Bi2O3 (P31c): theory against experiment

### Bulk modulus
| source | value | notes |
|---|---|---|
| expt. | 32.8 GPa | equation of state from high-pressure diffraction |
| PBEsol | 46 GPa | calculated |